Calculated properties

Q: What does LDA give for rubidium bromide in Fm3̄m (in the KBr lattice)?
A: The calculated E_gap is 4.33 eV.
When unstrained RbBr (Fm-3m) is measured, the band gap is 7.2 eV.

Task: estimate the PBE0@PBE result for wurtzite CdSe in P63mc.
Answer: calculated E_gap 2.18 eV
In the lab, it shows a band gap of 1.7 eV (hexagonal).

Q: What does GGA-PBEsol give for AgZnPS₄ in I4̄?
A: The calculated E_gap is 2.30 eV.
As measured, AgZnPS4 (Pna21) has an optical gap of 2.76 eV (at an unstated temperature).

Q: What does LDA give for InAl₂P₂As in I4̄m2?
A: The calculated E_gap is 1.48 eV.